compound, symmetry, method, Eg (QSGW with vertex corrections) [eV], "minimum vertical gap Eg,dir at the vertex-corrected QSGW level [eV]", observed
CsRbSi2, "C2/c, monoclinic", QSGW with the vertex, 2.45, 2.59, -
In2O3, R-3m, QSGW with the vertex, 3.45, 3.45, "In2O3 (Ia-3): band gap 2.6 eV (298 K, indirect), band gap 2.7 eV"
MgGa2TeSe3, "P1, triclinic", QSGW with the vertex, 3.15, 3.15, -
Ba4Al6O12(O2), "R3m, rhombohedral", QSGW with the vertex, 6.99, 6.99, -
Li2MgSnSe4, "Pmn21, orthorhombic", QSGW with the vertex, 3.53, 3.53, "band gap 2.62 eV (orthorhombic diamond-like, powder, 300 K, UV-vis-NIR diffuse reflectance)"
CsAlAs2SeS4, P1, QSGW with the vertex, 3.57, 3.91, -
CdZnSn2N4, "Pc, monoclinic", QSGW with the vertex, 1.56, 1.56, -
wurtzite AlSb, -, QSGW with the vertex, 1.88, 1.88, "AlSb (F-43m): band gap 1.6 eV (300 K), smallest direct gap 2.21 eV (298 K)"